Calculated properties

[revTPSS] silver chromium sulfide (AgCrS₂) (R3m): maximum spin magnetic moment on a single atom = 2.889 μB; vs measured: ordered moment 2.66 μB (for Cr, at 1.5 K, by neutron diffraction, on a powder)